With r2SCAN, we obtain for CuAu8In2 (space group Immm) a plasma frequency of 7.16 eV, a rms Fermi velocity of 10.7 ×10⁵ m/s, a resistivity times mean free path of 10.6 ×10⁻¹⁶ Ω m², a lowest plasma frequency of 6.76 eV, a highest plasma frequency of 7.57 eV and a resistivity times mean free path along best axis of 10.0 ×10⁻¹⁶ Ω m².
With r²SCAN+rVV10, we obtain for C36H30Cl6Te3 (space group R-3) a volume of 12.1 Å³/atom.
With r2SCAN, we obtain for LaCu<sub>13</sub> (space group Fm-3c) a nearest neighbours (Cu–Cu) of 2.45 Å and a nearest neighbours (La–Cu) of 3.35 Å.
When Cs2TeCl6 (Fm-3m) is measured, the optical gap is 2.51 eV (powder, optical absorption edge). With HSE06, we obtain for vacancy-ordered double perovskite cesium hexachlorotellurate(IV) a computed least direct gap of 3.52 eV, a computed band gap with spin-orbit coupling of 3.16 eV and a computed least direct gap with spin-orbit coupling of 3.40 eV.
Calculations on Sc2AgGa3 (space group Fmmm) with r2SCAN yield a states at the Fermi level of 0.55 per eV per atom.
With r2SCAN, we obtain for Ag3Li4RbF12 (space group Im-3, No. 204) a states at the Fermi level of 0.76 per eV per atom.
With HSE06, we obtain for BaAu(HF2)F4 (space group P-1) a computed least direct gap of 4.81 eV, a computed band gap with spin-orbit coupling of 4.63 eV and a computed least direct gap with spin-orbit coupling of 4.70 eV.
Calculations on Na2LiRhCl6 (space group R3) with r²SCAN + SOC yield a valence spin splitting of 19 meV and a conduction spin splitting of 2 meV.
Calculations on RuRb2Cl5F (space group I4mm, No. 107) with r²SCAN+rVV10 yield a Neel temperature of 20 K, a mean field temperature of 26 K, a Curie Weiss temperature of -29 K, a magnon bandwidth of 7.0 meV, a fastest magnon speed of 5.0 km/s and a slowest magnon speed of 3.6 km/s.
With r2SCAN, we obtain for Mg<sub>3</sub>AgIn<sub>2</sub> (space group P4/mmm) a formation energy of -0.14 eV/atom.
Calculations on Mn<sub>2</sub>Zn (space group I4/mmm) with r2SCAN yield a magnetic moment of 0.00 μB/atom.
With r²SCAN+rVV10, we obtain for Ba2CuSi (space group R3m) a bulk modulus of 13 GPa.
With r²SCAN shifted to the HSE06 gap, we obtain for KHS<sub>3</sub> (space group P2<sub>1</sub>) a refractive index at 589 nm (nearly perpendicular to the ab plane) of 1.92, a refractive index at 589 nm (along b) of 2.09 and a refractive index at 589 nm (at 10° from a) of 2.25.
Calculations on Pd<sub>4</sub>SnSi (space group Pnma) with r2SCAN yield a mean Bader charge (Pd) of -0.38 e, a mean Bader charge (Sn) of 0.69 e and a mean Bader charge (Si) of 0.84 e.
Calculations on CeSeCl (space group P2<sub>1</sub>/c) with r²SCAN+rVV10 yield an other spins edge below the valence band top of 1.08 eV and an other spins edge above the conduction band bottom of 0.70 eV.
Calculations on AgScMo<sub>2</sub>O<sub>8</sub> (space group P-3m1) with r2SCAN yield a density of 4.20 g/cm³.